Simulation summary

rigid-ion Morse (force field) run on barium zinc oxide (Cmcm), 8 GPa finished: minimum optical phonon frequency ω_min at the Γ point (imaginary modes negative) = 91.90 1/cm
DFT-HSE06 run on AlCu2Mo (P2/m), fixed TiCu2Al cell finished: mean density of states in a window of roughly ±0.2 eV centred on EF = 0.387 states/eV per atom
DFT-r2SCAN run on Ca3Ga2O6 (I4/mmm), at 9 GPa finished: mean atomic volume = 11.5 Å^3/atom
DFT-PBEsol run on AlAuTiZn (F-43m) finished: E_f = -0.30 eV/atom
vdW-DF-cx run on ordered WGe0.2Si0.8 (P4/mmm) (remark: doubtful) finished: mean density of states in a window of roughly ±0.2 eV centred on EF = 0.906 states/eV per atom
GAM run on SrIrAs (P63/mmc) finished: mean density of states in a window of roughly ±0.2 eV centred on EF = 0.836 states/eV per atom, shear modulus (VRH average) = 29.10 GPa, aggregate Young's modulus Y (VRH) = 76.77 GPa, second-order elastic constant C11 = 149.3 GPa, second-order elastic constant C12 = 89.93 GPa, second-order elastic constant C13 = 33.05 GPa
r²SCAN+rVV10 run on GaSc3SeTe5 (Pm) finished: mean density of states in a window of roughly ±0.2 eV centred on EF = 0.084 states/eV per atom
DFT-HSE06 run on AuSnSr (P4/nmm) finished: mean atomic volume = 28.6 Å^3/atom; vs measured: AuSnSr (Pnma): volume = 25.91 Å³/atom (diffraction)
BEEF-vdW run on GePdRhZn (P4mm) finished: calculated bandgap energy = 0.00 eV
HSE12s run on AsAu (P-3m1), fixed PtAs cell finished: calculated bandgap energy = 0.00 eV
PET-OMat-S+D3(BJ) (machine-learned potential) run on AsGa5InSb5 (P3m1) finished: shear modulus (VRH average) = 26.45 GPa, aggregate Young's modulus Y (VRH) = 67.20 GPa, second-order elastic constant C11 = 87.40 GPa, second-order elastic constant C12 = 30.41 GPa, second-order elastic constant C13 = 26.33 GPa, second-order elastic constant C33 = 98.02 GPa
DFT (LDA) run on Bi2S2Se (R-3m) finished: orientationally averaged effective hole mass (harmonic average) = 0.732 m_0